Calculated properties

Crystal; Symmetry; System; Theory; Remark; Result; measured
monoclinic In3AlGaP2As3; Pm, no. 6; -1.6% strain applied along the [001] axis; GGA-PBEsol; -; volume 25 Å³/atom; -
tetragonal BaRu2AsP; I4mm, no. 107; -; HSE; without LO-TO splitting; ω_max(Γ) 373 cm-1; -
Sn3S4SeTe; P3m1; -; HSE06+D3(BJ); -; calculated band gap 0.0 eV; -
ZnGaAlS4; I-4; -1.2% biaxial strain in the (001) plane; GGA-PBEsol; doubtful; direction-averaged hole mass mh (harmonic mean) 0.489 m0; -
delafossite AgAlO2; R-3m; +1.5% uniaxial strain along [11-20]; SCAN; doubtful; direction-averaged hole mass mh (harmonic mean) 1.095 m0; -
PF3; P63; at 3 GPa; rev-vdW-DF2; -; volume strain εV -22.93 %; -
tetragonal Pd3Zn2In; P4/mmm, no. 123; -; PET-MAD-S 1.6 (machine-learned potential); -; "elastic stiffness constant C44 67.70 GPa; ν_VRH 0.367"; -
trigonal Co3Zn2Si; P-3m1, no. 164; -; r²SCAN; -; formation energy per atom -0.2 eV per atom; -
orthorhombic Cr5Co3; Cmmm, no. 65; -; MACE-MPA-0 (machine-learned potential); without LO-TO splitting; ω_max(Γ) 238 cm-1; -
Ti2Se3Te; P-6m2; -; SCAN+rVV10; doubtful: it includes the strain energy of another functional's geometry; formation energy per atom -1.0 eV per atom; -
cotunnite-type CaH2; -; -; GGA-PBEsol; -; "lattice constant a 5.808 Å; b-axis length 3.532 Å; c lattice constant 6.682 Å; calculated density 2.040 g/cm³; mean distance to the closest neighbouring atom 2.269 Å"; a = 5.945, b = 3.592, c = 6.805 Å (powder X-ray diffraction, on the paper's own axes), density 1.9 g/cm³ (298 K)
tetragonal Ta2Co2Al; P4/mbm, no. 127; biaxially strained by -1.5% in the (001) plane; PET-OMat-S (machine-learned potential); -; "energy difference ΔE with respect to the unstrained lattice 4.128 meV atom⁻¹; average in-plane stress (tensile positive) -2.966 GPa"; -
tetragonal Pt4Pd5; I4/mmm, no. 139; under 2 GPa; GGA-PBEsol; -; electronic density of states near the Fermi level (within about 0.2 eV) 1.337 states/eV per atom; -
tetragonal Hg2Be3S4Se; I-4m2, no. 119; -; GGA-PBEsol; -; "elastic stiffness constant C13 62.79 GPa; elastic stiffness constant C33 122.3 GPa; elastic stiffness constant C44 44.28 GPa; ν_VRH 0.302; aggregate compressional wave velocity VP 4.675 km/s; transverse elastic wave velocity in the polycrystal 2.489 km/s"; -
rhombohedral ZrTaFe3Co; R3m, no. 160; -; GGA-PBEsol; -; volume 13 Å³/atom; -
InP3N4; Cm; -; GGA-PBEsol; -; electronic density of states near the Fermi level (within about 0.2 eV) 0.234 states/eV per atom; -